Computed values

YSc2N3 (space group Immm), -0.5% uniaxial strain along [100] by r2SCAN => strain energy 0.408 meV atom⁻¹, tension-positive uniaxial stress -1.829 GPa
AlGa₆As₆Sb (space group #8) by PET-OMat-S (machine-learned potential) => polycrystalline shear modulus in the Voigt-Reuss-Hill approximation 36.48 GPa, VRH-averaged elastic modulus E 90.13 GPa, Poisson's ratio from the Hill-averaged bulk and shear moduli 0.235, HV (empirical estimate) 5.509 GPa, longitudinal wave speed cL in a polycrystal 4.643 km/s, polycrystalline shear wave velocity 2.732 km/s
AlGa₂P₃ (space group #156) by PBEsol => a 3.853 Å, c-axis lattice parameter 9.434 Å, density 3.550 g/cm³, average nearest-neighbor distance 2.357 Å, distance from phosphorus to the closest atom in its first coordination shell 2.353 Å, maximum distance from P to its first-shell neighbors 2.366 Å
ZnCd₃MgTe₅ (space group #8) by PBEsol => directional harmonic mean hole mass ⟨1/mh*⟩⁻¹ 0.206 mₑ
GaB₃N₂As₂ (space group #160) by LDA (remark: doubtful: it includes the strain energy of another functional's geometry) => formation energy from the elements -0.35 eV per atom
Al₄As₃Sb (space group #160), P = 4 GPa by PBE => a 4.061 Å, c-axis lattice parameter 39.89 Å, density 3.974 g/cm³, average nearest-neighbor distance 2.460 Å, distance from arsenic to the closest atom in its first coordination shell 2.436 Å, maximum distance from As to its first-shell neighbors 2.468 Å
AlTaO4 (space group Cmc21), +0.75% biaxial strain in the (001) plane by PBEsol (remark: doubtful) => directional harmonic mean hole mass ⟨1/mh*⟩⁻¹ 1.215 mₑ
rock-salt CaO (space group #225), P = 3 GPa by GW (G0W0 from PBE) => calculated band-gap energy 5.94 eV; vs observed: CaO (Fm-3m) at ambient pressure: band gap 6.9 eV (direct, optical)
BaSi₂ (space group #191) by PBEsol => mean atomic volume 24.1 Å³ per atom; vs observed: volume 26.87 Å³/atom (diffraction)
SnVSe₄ (space group #10) by LDA => mean density of states in a window of roughly ±0.2 eV centred on EF 0.568 states/eV per atom, spin polarization near EF 29.00 %, largest local magnetic moment (spin contribution) 0.742 μ_B
Li2TaAsO6 (space group R3), +1.2% biaxial strain in the (0001) plane by HSE06@PBE => calculated band-gap energy 4.31 eV
CuK₂Sb (space group #63), (001) in-plane biaxial strain of +2%, no out-of-plane cell relaxation by PBE => effective mass of electrons 0.24 mₑ